Simulation summary

C$_2$Si (P3m1); GFN1-xTB (tight binding); single-crystal elastic constant C44 155.3 GPa; ν (Hill average) 0.246; Vickers hardness H$_V$ from an empirical formula 23.51 GPa; polycrystalline longitudinal sound velocity 12.22 km/s; transverse acoustic velocity v$_T$ in polycrystalline form 7.094 km/s; Debye temperature from elastic wave velocities 1114 K
ordered PdSe$_{0.75}$S$_{1.25}$ (R3); PET-OMat-S (machine-learned potential); single-crystal elastic constant C44 12.22 GPa; ν (Hill average) 0.433; polycrystalline longitudinal sound velocity 4.083 km/s; transverse acoustic velocity v$_T$ in polycrystalline form 1.399 km/s; Debye temperature from elastic wave velocities 178.4 K
ordered GaP$_{0.2}$As$_{0.2}$Sb$_{0.6}$ (R3m); PET-OMat-S (machine-learned potential); single-crystal elastic constant C44 27.75 GPa
InP (P6$_3$mc), same cell size and shape as InAs; PBEsol; single-crystal elastic constant C44 25.50 GPa; ν (Hill average) 0.190; polycrystalline longitudinal sound velocity 4.252 km/s; transverse acoustic velocity v$_T$ in polycrystalline form 2.631 km/s; Debye temperature from elastic wave velocities 283.7 K; vs expt.: unstrained InP (F-43m): Poisson's ratio 0.292 (isotropic average of measured elastic constants), longitudinal speed of sound 4.99 km/s, transverse speed of sound 3.08 km/s; unstrained InP (cubic, F-43m): Debye temperature 420 K (300 K)
cinnabar (HgS) (P3$_2$21); r²SCAN+rVV10; single-crystal elastic constant C44 19.01 GPa; ν (Hill average) 0.259; vs expt.: C44 21.4 GPa (α (cinnabar), single crystal, constant electric field)
half-Heusler TaFeSb; PBEsol; single-crystal elastic constant C44 82.06 GPa; ν (Hill average) 0.287; polycrystalline longitudinal sound velocity 5.283 km/s; transverse acoustic velocity v$_T$ in polycrystalline form 2.889 km/s; Debye temperature from elastic wave velocities 372.1 K
ordered HfS$_{0.5}$Se$_{1.5}$ (P3m1); MACE-MPA-0+D3(BJ) (machine-learned potential); single-crystal elastic constant C44 10.73 GPa; ν (Hill average) 0.206
cubic perovskite BaPaO$_3$; PBEsol; single-crystal elastic constant C44 5.65 GPa; ν (Hill average) 0.418